Computed values

1. Hf3 Pb1 Se8 [Cmmm], uniaxial strain ε = -0.75% along [010]: RPBE D(E) averaged from about 0.4 eV below to about 0.4 eV above EF 0.426 states/eV per atom
2. Sb3 Y5 [P63/mcm], +2% [1-100] uniaxial strain, lateral dimensions fixed: LDA D(E) averaged from about 0.4 eV below to about 0.4 eV above EF 0.783 states/eV per atom
3. N2 Sc1 Ti1 [P4/mmm], 5 GPa: PET-OMat-S (machine-learned potential) cell volume per atom 10.3 Å³ per atom
4. Ag3 Li3 Sn2 [R3m], uniaxial strain ε = -1% along [1-100]: PBE D(E) averaged from about 0.2 eV below to about 0.2 eV above EF 0.258 states/eV per atom, energy relative to the unstrained structure -0.213 meV per atom, longitudinal stress in uniaxial tension (+) or compression (−) -0.078 GPa
5. cristobalite-type AlPO4 [I-4]: LDA cell volume per atom 13.6 Å³ per atom; vs measured: AlPO4 (P3121): volume 12.86 Å³/atom (diffraction)
6. Ge1 Pb3 Sn1 [R3m]: PBEsol cell volume per atom 36.0 Å³ per atom
7. ordered Ga0.75Al0.25As [Cm], uniaxial strain ε = +3% along [001]: PBEsol cell length a 13.32 angstrom, unit-cell edge length b 7.977 angstrom, cell length c 9.871 angstrom, D_calc 4.775 g/cc, ⟨dNN⟩ 2.462 angstrom, shortest bond length from Ga to its first coordination sphere 2.461 angstrom
8. ordered Hf0.5Ti0.5O2 [I41md], +2.25% biaxial (001) strain at constant perpendicular cell length: GW (G0W0@PBE) calculated smallest direct gap 4.053 eV